compound  symmetry  case  method  remark  result  experiment
hexagonal Co3Si  P63/mmc  +2.4% axial strain in the [0001] direction  r2SCAN  -  DOS near EF (about ±0.2 eV) 0.923 states/eV per atom; ΔE vs. the undeformed cell 8.151 meV/atom; tension-positive uniaxial stress 10.46 GPa  -
rhombohedral Ta2W5  R-3m  -  HSE06  -  E_form -0.1 eV atom⁻¹  -
cubic LiScCuAl  F-43m  -  r2SCAN  -  lowest Γ-point phonon frequency excluding acoustic modes (imaginary reported as negative) 194.8 cm⁻¹  -
tetragonal WO3  P-421m  -  PBE0  -  calculated band gap 3.3 eV  WO3 (monoclinic, P21/c): band gap = 2.8 eV
rhombohedral LiLaTe2  R-3m  -  r2SCAN  -  E_form -1.6 eV atom⁻¹  -
tetragonal ScRhAu2  P4/mmm  -  optB88-vdW  doubtful  average band velocity magnitude at EF 4.311 10⁵ m/s  -
tetragonal TaCu3Zn2  P4/mmm  -  PBEsol  -  volume 13 Å^3/atom  -
Sr2GeO4  P21/m  -  HSE06  -  calculated band gap 5.3 eV  -
orthorhombic Zn3Al  Cmmm  -  r²SCAN+SOC  -  volume 15 Å^3/atom  -
monoclinic In3GaSb4  Pm  -  PBEsol  -  Debye temperature from elastic wave velocities 200.8 K  -
CaPbMo2O8  I-4  -  PET-MAD-S 1.6 (machine-learned potential)  -  polycrystalline shear wave velocity 2.387 km s⁻¹; Debye temperature from elastic wave velocities 330.4 K  -
rock-salt GaN  Fm-3m  -  HISS  -  calculated band gap 2.7 eV  GaN (wurtzite, P63mc): band gap = 3.5 eV (300 K)
tetragonal Rb5AgO2Te  P4/mmm  -  r²SCAN+D4  -  largest normal-mode wavenumber at the simulation cell's Brillouin-zone center 524.7 cm⁻¹  -
tetragonal Rb2PdF5  P4/mmm  under 7.5 GPa  r2SCAN  -  cell length a 5.515 Å; c-axis lattice parameter 4.133 Å; ρ 4.919 g/cm³; average nearest-neighbor distance ⟨dNN⟩ 2.163 Å; shortest center-to-vertex distance in the Rb coordination polyhedron 2.757 Å; longest Rb–X distance (X = first-shell neighbor) 2.841 Å  -
trigonal PbSi2Ge3  P3m1  -  HSE06  -  volume 24 Å^3/atom  -
triclinic Ba2Ga2TaNbO10  P-1  -  DD-RSH-CAM  -  calculated band gap 6.1 eV  -
2H-YCuO2  -  -1% (0001) biaxial strain  MACE-MPA-0 (machine-learned potential)  -  ΔE vs. the undeformed cell 1.807 meV/atom; average in-plane stress (σxx + σyy)/2 (tensile > 0) -1.824 GPa  -
monoclinic Ga2Al2NSb3  Cm  -  LDA  -  volume 23 Å^3/atom  -
HfTa5C6  P-3m1  -  rSCAN  -  volume 11 Å^3/atom  -
HgZn3S3Te  P3m1  -  r2SCAN  -  cell length a 4.027 Å; c-axis lattice parameter 13.28 Å; ρ 5.523 g/cm³; average nearest-neighbor distance ⟨dNN⟩ 2.405 Å  -
wurtzite SiGe  -  -  GFN1-xTB (tight binding)  without LO-TO splitting  highest Γ-point phonon frequency 333 cm⁻¹  Si0.5Ge0.5 (diamond-type random alloy, Fd-3m): highest zone-centre phonon = 490 cm⁻¹ (film, 300 K, Raman scattering)
Pt5Au  P4/mmm  -  r2SCAN  -  cell length a 2.810 Å; c-axis lattice parameter 11.89 Å; ρ 20.75 g/cm³; average nearest-neighbor distance ⟨dNN⟩ 2.778 Å; shortest center-to-vertex distance in the Pt coordination polyhedron 2.769 Å; longest Pt–X distance (X = first-shell neighbor) 2.873 Å  -
In2SnO5  Cmcm  -  r2SCAN  -  lowest Γ-point phonon frequency excluding acoustic modes (imaginary reported as negative) 88.11 cm⁻¹; isotropic average of the lattice thermal conductivity tensor at 300 K 8.450 W m-1 K-1; directionally averaged lattice thermal conductivity at 300 K without isotope scattering 8.478 W m-1 K-1  -
monoclinic Sc6As2PSe3  C2/m  -1.2% axial strain in the [100] direction  PBEsol  without LO-TO splitting  highest Γ-point phonon frequency 327 cm⁻¹  -
RbB3S5  P1  on the lattice of KB3S5  PBEsol  without LO-TO splitting  highest Γ-point phonon frequency 963 cm⁻¹  -
Nb2AlSb3  P-4m2  -  PBEsol  -  volume 20 Å^3/atom  -
SiTe  Cmc21  -  SCAN+rVV10  -  calculated band gap 0.7 eV  SiTe (amorphous): optical gap = 1.24 eV (mobility edge to mobility edge transition, pump-probe reflectivity)
BaNiZnH6  P-6m2  -  PBEsol+DMFT  -  highest long-lived on-site d-electron moment in the paramagnetic (PM) phase 0.011 Bohr magnetons; largest instantaneous d-electron local moment 0.788 Bohr magnetons; ratio of the quasiparticle effective mass to the band mass 1.020  -
tetragonal W5MoAl2  P-4m2  -  r2SCAN  -  electrical resistivity at 300 K 23 μΩ-cm  -
rhombohedral LiPbSeI  R3m  -  PBEsol  -  single-crystal elastic constant C13 20.71 GPa; single-crystal elastic constant C33 48.07 GPa; single-crystal elastic constant C44 17.33 GPa; isotropic Poisson ratio (VRH) 0.283; polycrystalline longitudinal sound velocity 2.837 km s⁻¹; polycrystalline shear wave velocity 1.559 km s⁻¹  -
orthorhombic TiTaW6  Amm2  -  SevenNet-0 (machine-learned potential)  -  E_form -0.2 eV atom⁻¹  -
NaLi2Lu3S6  C2/m  -  r2SCAN  -  average distance d_avg from Li to the 6 nearest atoms 2.756 Å; average distance d_avg from Na to the 6 nearest atoms 2.795 Å  -